Calculated properties

[vdW-DF-cx] alpha-SnO in P4/nmm: volume = 17 Å^3/atom; vs experiment: volume 17.46 Å³/atom (diffraction)
[DFT-r2SCAN] K2PdH2 in Fdd2: volume = 24 Å^3/atom